DFT results

crystal & space group & system & functional & remark & result & experimental value \\
\hline
MnP-type nickel monosilicide & Pnma & - & r2SCAN & doubtful: it includes the strain energy of another functional's geometry & ΔH$_{f}$ -0.47 eV/atom & formation enthalpy -86.3 kJ/mol \\
rhombohedral CoAg & R$\bar{3}$m & - & PBEsol & - & density of states within about 0.2 eV of the Fermi energy 1.119 states/eV per atom; mean magnitude of the group velocity on the Fermi surface 3.204 10⁵ m/s; degree of spin polarisation around E$_{F}$ -74.29 %; largest single-site spin moment (m$_{max}$) 1.825 Bohr magnetons & - \\
cubic ZrPdSn & F$\bar{4}$3m & (110) surface, d$_{slab}$ = 4.5 Å & HSE06@PBE & - & calculated direct band gap 1.034 eV & - \\
α-Si3N4 & P31c & Ce substituting for Si (site 1 of 2), 1 in 12 & PBEsol & - & cell parameter a 7.925 angstrom; c-axis lattice parameter 5.703 angstrom; average of the 4 shortest interatomic distances from the doping site 2.162 angstrom; volume change per atom 4.901 % & - \\
tetragonal La$_{3}$Te$_{2}$S & I4/mmm & - & r2SCAN & - & D$_{calc}$ 6.189 g/cc; average nearest-neighbor distance ⟨d$_{NN}$⟩ 3.000 angstrom; cell parameter a 4.450 angstrom; c-axis lattice parameter 19.08 angstrom; mean bond length at the Te site for 6-fold coordination 3.239 angstrom; mean bond length at the S site for 6-fold coordination 3.041 angstrom & - \\
GeSi3C3Sn & P3m1 & (11-20) surface, 5.1 Å film & PBE & - & work function 4.75 eV & - \\
WC-type niobium mononitride & - & - & PBEsol & - & ΔH$_{f}$ -1.37 eV/atom & NbN (phase not stated): formation enthalpy -56.2 kcal/mol (298 K) \\
CuPt-ordered InGaP2 & R3m & (11-20) surface, 4.0 Å film & PET-OMat-S (machine-learned potential) & - & surface energy σ 0.48 J m-2 & - \\
orthorhombic ordered K$_{0.5}$Li$_{0.5}$TaO$_{3}$ & Pmm2 & neutral O vacancy defect (site 3 of 4), 30 atoms per supercell & PBEsol & doubtful: the moment doesn't fit the electron count, so bands are partly filled on this k-mesh & calculated widest band gap in the vicinity of the Fermi level 1.957 eV; calculated occupied-unoccupied gap 0.000 eV & - \\
PdAuSn8 & C222 & (010) surface, 11.6 Å film & PBE & doubtful & density of states within about 0.2 eV of the Fermi energy 0.445 states/eV per atom & - \\
trigonal Ga$_{2}$AlPAs$_{2}$ & P3m1 & - & PBE0 & - & calculated widest band gap in the vicinity of the Fermi level 2.649 eV; calculated occupied-unoccupied gap 2.649 eV & - \\
Sc2TaNbO8 & Cm & - & MACE-MPA-0+D3(BJ) (machine-learned potential) & - & incompressibility 156 GPa & - \\